Simulation summary

compound; space group; measured; method; result
ordered Sn0.5Ge0.5I2; P2/m, no. 10; -; hybrid DFT (HSE06); theoretical band gap 2.34 eV
PdZrCl6; P-1, no. 2; -; HSE06+D3; V/N 24.4 Å^3/atom
LiTc3Pd2; P-6m2; -; isotropic Eliashberg theory in r²SCAN; r2SCAN superconducting transition temperature from isotropic Eliashberg theory 15.4 K
RbLiSiO3; Cc, no. 9; -; DFT (r2SCAN); "ion-clamped dielectric constant 2.55; lowest optical phonon frequency at Γ 57 cm⁻¹; maximum zone-center phonon frequency with LO-TO splitting 1104 cm⁻¹; mean polar phonon frequency 146 cm⁻¹"
ZnMoO3(TeO3); R3, no. 146; ZnMoO3(TeO3) (orthorhombic, P21212): density 5.412 g/cm³ (from X-ray cell); DFT (r2SCAN); "D_calc 4.90 g/cc; energy of cohesion 4.54 eV per atom"
LiSiS; P-3m1, no. 164; -; hybrid DFT (HSE06); theoretical band gap 1.54 eV
Pd5GaBi; P4/mmm, no. 123; -; anisotropic Eliashberg theory in PBEsol; superconducting transition temperature from anisotropic Eliashberg theory 0.0 K
Sc5Rh4Cd7; P4/mmm, no. 123; -; DFT (r2SCAN); "D_calc 7.70 g/cc; decomposition energy ΔEd (compound minus competing phases) 35 meV per atom; energy of cohesion 3.65 eV per atom; electronic DOS g(EF) 0.39 per eV per atom"
LaN (lanthanum mononitride); P4/nmm, no. 129; -; vdW-DF-cx; net spin moment 0.00 μB/atom
GeBr5Cl; P1; -; rev-vdW-DF2; "D_calc 3.58 g/cc; decomposition energy ΔEd (compound minus competing phases) 86 meV per atom"
matlockite-type calcium hydride chloride; -; -; PBEsol's bands and phonons, by Fröhlich's formula; Fröhlich parameter max(αe, αh) 9.4
LiPbF3; R3c; -; hybrid DFT (HSE06); theoretical smallest direct band-gap energy Eg,dir 5.67 eV
TlCaI3; Cmcm, no. 63; -; optB86b-vdW; net spin moment 0.00 μB/atom
Y3Zn4Te; R-3m, no. 166; -; DFT (r2SCAN); "D_calc 6.09 g/cc; decomposition energy ΔEd (compound minus competing phases) -4 meV per atom; energy of cohesion 3.30 eV per atom; electronic DOS g(EF) 0.50 per eV per atom"
ordered Hf0.5Ti0.5B2; P6/mmm, no. 191; -; DFT (r2SCAN); formation enthalpy -1.08 eV per atom
zircon-type lutetium(III) phosphate; I4_1/amd, no. 141; optical gap 8.6 eV (host exciton creation energy), density 6.53 g/cm³; hybrid DFT (HSE06); "theoretical smallest direct band-gap energy Eg,dir 7.99 eV; D_calc 6.46 g/cc; decomposition energy ΔEd (compound minus competing phases) -171 meV per atom"
PbGe2S3; Pnma, no. 62; -; r²SCAN+rVV10; net spin moment 0.00 μB/atom
Mn3NiH; P-4m2, no. 115; -; DFT (r2SCAN); √⟨v_F²⟩ 2.74 10⁵ m/s
La8Pt; Fm-3m, no. 225; -; DFT (r2SCAN); "site magnetic moment (max.) 0.15 μB; magnetisation μ0M 0.07 T; unsigned degree of spin polarisation at EF 21 %; lowest energy among non-FM spin configurations, referenced to FM 9 meV per magnetic atom"
Li6BaPd; Immm, no. 71; -; DFT (r2SCAN); "highest zone-centre vibrational wavenumber excluding the longitudinal-optical (LO) shift 357 cm⁻¹; lowest optical phonon frequency -28 cm⁻¹"
NaCa4; P6_3/mmc, no. 194; -; r²SCAN+rVV10; "D_calc 1.45 g/cc; energy of cohesion 1.97 eV per atom"
BaCdIn3; I-4m2, no. 119; -; DFT (r2SCAN); "width of the hyperbolic energy window 0.00 eV; CIELAB chroma C*ab 1; lightness index L* 81; CIELAB red–green component 0.00; b* component in CIE L*a*b* color space -1; smallest principal plasma frequency ħω_p 3.08 eV"
NaLi2(CN2)(N3); P-1, no. 2; -; r²SCAN+rVV10; "D_calc 1.85 g/cc; energy of cohesion 4.48 eV per atom"
Li2BeF4; I-42m; Li2BeF4 (R-3): formation enthalpy -543.4 kcal/mol (298 K); rev-vdW-DF2; formation enthalpy -3.21 eV per atom